Calculated properties

| Compound | Space group | Case | lab value | Functional | Remark | Result |
|---|---|---|---|---|---|---|
| In2CO | P3m1 | - | - | PBE | - | E_form -0.03 eV per atom |
| tetragonal ordered MgSe0.25Te0.75 | P-4m2 | - | - | WC | - | mh* (harmonic average over directions) 0.444 m_e |
| CsCl-type CsI | Pm-3m | at 4 GPa | CsI (Pm-3m) at ambient pressure: volume = 47.62 Å³/atom (diffraction) | SCAN | - | mean atomic volume 40.1 Å³/atom |
| tetragonal InCuH2O2 | P-4m2 | - | - | LDA | - | D(E) averaged from about 0.2 eV below to about 0.2 eV above EF 0.118 states/eV per atom |
| cubic PtCoSi | F-43m | - | - | revPBE | - | D(E) averaged from about 0.2 eV below to about 0.2 eV above EF 0.491 states/eV per atom; ⟨vF⟩ 5.878 10⁵ m/s |
| tetragonal LuAgOS | I-4m2 | - | - | PBE | - | D_calc 7.765 g/cm^3; average distance from each atom to its closest neighbor 2.455 Å; cell parameter a 5.144 Å; lattice parameter c 10.70 Å; first-shell ⟨d⟩ at the Lu site 2.515 Å |
| hexagonal ordered Mo0.5W0.5Ru2Co | P-6m2 | (0001) biaxial strain, ε = +2% | - | TPSS | - | net magnetization 0.41 μB/atom |
| orthorhombic TaW3S8 | Pmm2 | - | - | LDA | doubtful: it includes the strain energy of another functional's geometry | E_form -1.08 eV per atom |
| Nb2TiVO8 | Cm | +1.5% uniaxial strain along [001], other dimensions held | - | LDA | - | net magnetization 0.19 μB/atom |
| VPS4 | - | isolated sheet | - | PBEsol | - | D(E) averaged from about 0.2 eV below to about 0.2 eV above EF 0.530 states/eV per atom; spin polarisation of the electronic states near the Fermi level 77.36 %; maximum atom-resolved spin moment 1.663 μB |
| β-germanium nitride | - | -1.5% [0001] uniaxial strain | - | PBEsol | - | energy difference ΔE with respect to the unstrained lattice 3.554 meV/atom; σ_uniaxial (tensile > 0) -5.730 GPa |
| Bi2MnFeO6 | R3 | +1.5% biaxial strain in the (0001) plane | - | PBEsol | - | ε⊥ (normal to the (0001) plane) -1.923 % |
| trigonal ordered Na0.5Li1.5MnF6 | P-3 | - | - | PBE+U | - | net magnetization 0.33 μB/atom |
| tetragonal Y3Ti3Al2C2 | P4mm | - | - | PET-OMat-S (machine-learned potential) | - | c44 59.04 GPa |
| hexagonal LuCo4B | P6/mmm | FM | LuCo4B (P6/mmm): saturation moment per atom = 0.357 μB | r2SCAN+rVV10 | - | net magnetization 0.74 μB/atom |
| tetragonal CuMnAs | P4/nmm | (001) biaxial strain, ε = +1.5% | - | MACE-MPA-0 (machine-learned potential) | - | mean atomic volume 14.9 Å³/atom |
| GaAlN2 | P3m1 | - | - | GW (G0W0 from PBE) | - | calculated band gap 4.30 eV |
| Li4Co3WO8 | R-3m | - | - | PBE+U | - | E_form -1.92 eV per atom |
| FeCo3PtNi3 | P-4m2 | +1.6% uniaxial strain along [001] | - | PBE | - | D(E) averaged from about 0.2 eV below to about 0.2 eV above EF 1.014 states/eV per atom; spin polarisation of the electronic states near the Fermi level -63.58 %; maximum atom-resolved spin moment 2.700 μB |
| pyrochlore yttrium zirconate | - | - | - | PBEsol | doubtful | mh* (harmonic average over directions) 1.211 m_e |
| monoclinic W2Mo5 | C2/m | under uniaxial strain of -1.5% in the [001] direction, other dimensions fixed | - | LDA | - | D(E) averaged from about 0.2 eV below to about 0.2 eV above EF 0.569 states/eV per atom |
| trigonal WReSSe3 | P3m1 | - | - | PBE+D3(BJ) | - | mean atomic volume 18.8 Å³/atom |
| thenardite-type silver sulfate | - | - | - | r2SCAN | - | effective mass of electrons 0.47 m_e |
| HfC | P3m1 | - | HfC (NaCl type, Fm-3m): formation enthalpy = -219 kJ/mol | PET-OMat-S (machine-learned potential) | doubtful: it includes the strain energy of another functional's geometry | E_form 0.36 eV per atom |